ordered Sn<sub>0.75</sub>Ge<sub>0.25</sub>S<sub>2</sub> (P1, triclinic)
functional: rev-vdW-DF2
volume: 27.0 Å³/atom

Cd<sub>2</sub>AsI (I-42d, tetragonal), under 3 GPa
functional: HSE06
volume: 31.7 Å³/atom

fergusonite LuTaO<sub>4</sub> (C2/c, monoclinic)
functional: PBEsol
volume: 11.7 Å³/atom
lab value: LuTaO4 (P2/c): volume 11.92 Å³/atom (diffraction)

IrSnSe<sub>4</sub> (P-1, triclinic)
functional: optPBE-vdW
volume: 24.6 Å³/atom

Cs4ZnP2 (R-3m), +1.6% biaxial strain in the (0001) plane
functional: SevenNet-l3i5+D3(BJ) (machine-learned potential)
volume: 44.8 Å³/atom

VS (P-6m2, hexagonal)
functional: LDA
volume: 12.4 Å³/atom
lab value: VS (P63/mmc): volume 14.21 Å³/atom (diffraction)

Zr<sub>3</sub>Nb<sub>2</sub>MoN<sub>6</sub> (P3m1, trigonal)
functional: vdW-DF2
volume: 12.0 Å³/atom

ordered Mg<sub>0.25</sub>Hg<sub>0.5</sub>Zn<sub>0.25</sub>S (R3m, rhombohedral)
functional: PBEsol
volume: 23.0 Å³/atom